We ran HSE06+D3(BJ)-ATM on AlGa4In3As8 (Pm) (lattice parameters set to In3Ga4AlP8 values) and found that its computed energy gap is 1.45 eV.

We ran HSE06@PBE on beta-gallium(II) sulfide (+3% (0001) biaxial strain) and found that its computed energy gap is 1.78 eV. When unstrained GaS (beta polytype, hexagonal, P63/mmc) is measured, the band gap is 2.53 eV (300 K, photomodulated reflectance).

We ran DFT (r2SCAN) on Sn2GeTe3 (P-3m1) and found that its computed energy gap is 0.16 eV.

When Lu2YLaO6 (P4/mmm) (at p = 1.5 GPa) is calculated with PBE0@PBE, the computed energy gap is 4.81 eV.

We ran r2SCAN+rVV10 on TaGaS2Se2 (P2/m) and found that its computed energy gap is 0.00 eV.

When ZnCd3S4 (P-43m) (under +3% shear between [001] and [110]) is calculated with HSE06@PBE, the computed energy gap is 2.25 eV.

When Pb2SSe (Pmm2) is calculated with HSE06@PBE, the computed energy gap is 0.87 eV. Measurements on PbS0.5Se0.5 (alloy, Fm-3m) find a band gap of 0.33 eV (300 K).

We ran DFT-PBE on Co2Fe5 (Fmmm) (-1.2% (001) biaxial strain) and found that its computed energy gap is 0.00 eV.

We ran DFT (r2SCAN) on Ti3HfO8 (Immm) and found that its computed energy gap is 2.44 eV.

When Ga4Na9 (Cmcm) (at p = 2 GPa) is calculated with DFT (LDA), the computed energy gap is 0.00 eV.

We ran DFT-PBEsol on Al5GaP3As3 (P3m1) (+2% (0001) biaxial strain) and found that its computed energy gap is 1.18 eV.

When GeSi3O8 (Pmmm) ([001] axis strained uniaxially by -1.5%) is calculated with PBE0@PBE, the computed energy gap is 6.90 eV.

We ran GLLB-SC on Ga2PAs (P-4m2) (under +2.25% shear between [110] and [001]) and found that its computed energy gap is 1.41 eV. Experimentally, unstrained Ga2PAs (alloy, F-43m) has a band gap of 2.0 eV (300 K).

We ran DFT-PBEsol on NbMnAs2 (P-3m1) (+2% (0001) biaxial strain) and found that its computed energy gap is 0.00 eV.

We ran DFT-PBEsol on a 2D sheet of Sb2Te3 (antimony(III) telluride) and found that its computed energy gap is 0.67 eV.

When CaIrO3-type gallium(III) oxide is calculated with HSE06@PBE, the computed energy gap is 3.07 eV. Experimentally, Ga2O3 (β, C2/m) has a band gap of 4.8 eV (298 K).